{"compound": "cubic potassium cesium antimonide", "system": "conduction electrons", "method": "r2SCAN + SOC", "highest power factor over relaxation time (300 K) [×10¹⁰ W/(m K² s)]": 10, "highest power factor over relaxation time (600 K) [×10¹⁰ W/(m K² s)]": 28, "highest power factor over relaxation time (900 K) [×10¹⁰ W/(m K² s)]": 50}
{"compound": "rubidium chromium chloride RbCrCl3", "space_group": "P-1", "system": "T/K = 300", "method": "r2SCAN+U+rVV10", "lattice thermal conductivity (a) [W/(m K)]": 0.99, "lattice thermal conductivity (b) [W/(m K)]": 0.49, "lattice thermal conductivity (c) [W/(m K)]": 0.50}
{"compound": "Ag3NbTe2Se2", "space_group": "Cmm2", "method": "r2SCAN+rVV10 and r2SCAN", "elastic constant (C11) [GPa]": 42.7, "elastic constant (C12) [GPa]": 21.4, "elastic constant (C13) [GPa]": 11.9, "elastic constant (C22) [GPa]": 41.1, "elastic constant (C23) [GPa]": 12.1, "elastic constant (C33) [GPa]": 48.0}
{"compound": "CuGaSiSe4", "space_group": "I-4", "method": "r2SCAN meta-GGA", "rms displacement along one axis at 298 K (Cu) [Å]": 0.126, "rms displacement along one axis at 298 K (Ga) [Å]": 0.099, "rms displacement along one axis at 298 K (Si) [Å]": 0.094, "rms displacement along one axis at 298 K (Se) [Å]": 0.100}
{"compound": "yttrium iridium boride YIr4B4", "space_group": "P4_2/n", "system": "conduction electrons", "method": "HSE06 + SOC", "Seebeck coefficient at 600 K (doping 1e+18 per cm³) [μV/K]": 12, "Seebeck coefficient at 600 K (doping 1e+19 per cm³) [μV/K]": 12, "Seebeck coefficient at 600 K (doping 1e+20 per cm³) [μV/K]": 12, "Seebeck coefficient at 600 K (doping 1e+21 per cm³) [μV/K]": 12}
{"compound": "hexagonal ZrO", "space_group": "P-62m", "method": "r2SCAN meta-GGA", "mean linear thermal expansion (100 K) [ppm/K]": 2.0, "mean linear thermal expansion (200 K) [ppm/K]": 4.9, "mean linear thermal expansion (300 K) [ppm/K]": 6.4, "mean linear thermal expansion (400 K) [ppm/K]": 7.1, "mean linear thermal expansion (500 K) [ppm/K]": 7.5, "mean linear thermal expansion (700 K) [ppm/K]": 7.8}
{"compound": "C14 Co2Ta", "space_group": "P6_3/mmc", "system": "T/K = 300", "method": "r2SCAN meta-GGA", "remark": "metallic, and in good metals electrons carry most of the heat; the lattice part leaves out scattering by electrons, so may be too high", "lattice thermal conductivity (a) [W/(m K)]": 8.0, "lattice thermal conductivity (b) [W/(m K)]": 8.0, "lattice thermal conductivity (c) [W/(m K)]": 8.3}
{"compound": "zirconium tin oxide ZrSnO4", "space_group": "I-4m2", "method": "r2SCAN meta-GGA", "powder d [pm/V]": 1.23, "largest d with pump and harmonic polarised alike [pm/V]": 1.67, "Miller ratio [pm/V]": 0.048}
{"compound": "copper gallium sulfide CuGa5S8", "space_group": "P-42m", "system": "mobile holes (h⁺)", "method": "HSE06 + SOC", "highest power factor over relaxation time (300 K) [×10¹⁰ W/(m K² s)]": 20, "highest power factor over relaxation time (600 K) [×10¹⁰ W/(m K² s)]": 40, "highest power factor over relaxation time (900 K) [×10¹⁰ W/(m K² s)]": 49}
{"compound": "GeSbS", "space_group": "Pnna", "system": "mobile holes (h⁺)", "method": "HSE06 + SOC", "Seebeck coefficient at 900 K (doping 1e+18 per cm³) [μV/K]": 766, "Seebeck coefficient at 900 K (doping 1e+19 per cm³) [μV/K]": 568, "Seebeck coefficient at 900 K (doping 1e+20 per cm³) [μV/K]": 370, "Seebeck coefficient at 900 K (doping 1e+21 per cm³) [μV/K]": 177}
{"compound": "PtGe2", "space_group": "Pnnm", "method": "r2SCAN meta-GGA", "remark": "without LO-TO splitting", "highest zone-center phonon [cm⁻¹]": 253}
{"compound": "Ga3O7As", "space_group": "R3m", "method": "r2SCAN meta-GGA", "static dielectric constant": 9.6}
{"compound": "AgAsO3", "space_group": "R-3", "method": "r2SCAN meta-GGA", "highest polar longitudinal frequency [cm-1]": 737}
{"compound": "Ba2P2O7", "space_group": "Pnma", "method": "r2SCAN meta-GGA", "rms displacement along one axis at 298 K (Ba) [Å]": 0.091, "rms displacement along one axis at 298 K (P) [Å]": 0.085, "rms displacement along one axis at 298 K (O) [Å]": 0.112}
{"compound": "sodium samarium titanium oxide NaSmTiO4", "space_group": "P4/nmm", "method": "r2SCAN meta-GGA", "electronic permittivity": 4.15, "ionic permittivity": 20.8, "refractive index": 2.04, "birefringence": 0.092, "reflectance below the gap": 0.117, "electronic polarisability [Å³ per formula unit]": 10.8}
{"compound": "Sr2Pt(OH)8", "space_group": "P21/c", "method": "r2SCAN meta-GGA", "static dielectric constant": 8.1}
{"compound": "lanthanum zinc iridium oxide La2ZnIrO6", "space_group": "P2_1/c", "method": "PBEsol+U", "static dielectric constant": 24.1}
{"compound": "Cu3VTe3Se", "space_group": "R3m", "method": "r2SCAN meta-GGA", "formation energy [eV per atom]": -0.37}
{"compound": "CsGa3 intermetallic", "space_group": "I-4m2", "method": "r2SCAN meta-GGA", "remark": "signs depend on the cell's orientation", "piezoelectric strain coefficient (d15) [pC/N]": 6.6, "piezoelectric strain coefficient (d31) [pC/N]": 0.0}
{"compound": "CoPtIrO6", "space_group": "P-31c", "system": "at 600 K", "method": "r2SCAN+U", "lattice thermal conductivity [W/(m K)]": 4.9, "isotopically pure lattice thermal conductivity [W/(m K)]": 4.9, "lattice thermal conductivity in 100 nm grains [W/(m K)]": 4.0, "lattice thermal diffusivity [mm²/s]": 1.4, "isochoric heat capacity [MJ/(m³ K)]": 3.50, "heat capacity weighted anharmonic linewidth percent of frequency": 2.1}
{"compound": "YCuW2O8", "space_group": "P2/c", "lab value": "volume = 12.21 Å³/atom (diffraction)", "method": "r2SCAN meta-GGA", "volume [Å³ per atom]": 12.2}
{"compound": "R-niobium(V) oxide", "system": "Nb 3d5/2 core level", "method": "HSE06 hybrid DFT", "binding energy from the valence band top [eV]": 203.25}
{"compound": "barium strontium sulfide BaSr4S5", "space_group": "Immm", "system": "mobile holes (h⁺)", "method": "r2SCAN + SOC", "Seebeck coefficient at 900 K (doping 1e+18 per cm³) [μV/K]": 761, "Seebeck coefficient at 900 K (doping 1e+19 per cm³) [μV/K]": 563, "Seebeck coefficient at 900 K (doping 1e+20 per cm³) [μV/K]": 366, "Seebeck coefficient at 900 K (doping 1e+21 per cm³) [μV/K]": 179}
{"compound": "holmium ruthenium silicide HoRuSi", "space_group": "Pnma", "method": "r2SCAN meta-GGA", "superconducting temperature at other mu star without 4f moments (0.10) [K]": 3.1, "superconducting temperature at other mu star without 4f moments (0.16) [K]": 1.2}